Crystal	Symmetry	Case	Theory	Remark	Computed band-gap energy (E$_{g}$) in the PV cell [eV]	observed
LiAl$_{5}$S$_{8}$	F$\bar{4}$3m	-	HSE06, without spin-orbit coupling	-	3.15	-
Ba2CdAs2	Cmc21	-	HSE06, with r²SCAN's spin-orbit correction	-	1.14	-
ZnAl$_{4}$As$_{4}$Se	Pmn2$_{1}$	light: lamp, lifetime: 1, gap: HSE06, bands: semilocal	HSE06, with r²SCAN's spin-orbit correction	-	2.16	-
Ga$_{2}$GeSe	I$\bar{4}$2d	-	HSE06, with r²SCAN's spin-orbit correction	-	1.19	-
MgZnTe$_{2}$	Pmn2$_{1}$	light: 450, lifetime: 1, gap: G0W0, bands: semilocal	G₀W₀@r²SCAN, with r²SCAN's spin-orbit correction	-	2.93	-
YAsTe	Pnma	-	HSE06, with r²SCAN's spin-orbit correction	-	0.53	-
Mo$_{2}$TeSe$_{3}$	P3m1	-	HSE06, with r²SCAN's spin-orbit correction	-	1.07	Mo2TeSe3 (alloy, P63/mmc): optical gap 1.42 eV (1 layer, photoluminescence peak)
YAlTe$_{3}$	Cmc2$_{1}$	-	HSE06, with r²SCAN's spin-orbit correction	-	1.39	-
ErBO3	C2/c	-	HSE06, without spin-orbit coupling	4f levels left out	7.42	-
orthorhombic ZnSnN$_{2}$	Pna2$_{1}$	light: lamp, lifetime: 1, gap: HSE06, bands: semilocal, shift: -0.14	HSE06, with r²SCAN's spin-orbit correction and a shift set by hand	with an input set by hand	1.22	-
CuInTeS	Cc	light: 638, lifetime: 1, gap: HSE06, bands: semilocal	HSE06, with r²SCAN's spin-orbit correction	-	1.06	-
Cd$_{2}$ZnSe$_{3}$	Imm2	-	HSE06, with r²SCAN's spin-orbit correction	-	1.57	Cd2ZnSe3 (alloy, P63mc): band gap 1.99 eV (295 K, photoluminescence)
GeP$_{2}$S$_{6}$	R3	-	HSE06, with r²SCAN's spin-orbit correction	-	1.79	-
CuAl$_{2}$AsSe$_{2}$	I$\bar{4}$m2	-	HSE06, with r²SCAN's spin-orbit correction	-	1.82	-
ZnTe	-	-	HSE06, with r²SCAN's spin-orbit correction	-	2.05	band gap 2.26 eV (bulk)
ScGeSe$_{3}$	R$\bar{3}$	light: lamp, lifetime: 1, gap: HSE06, bands: semilocal	HSE06, with r²SCAN's spin-orbit correction	-	1.81	-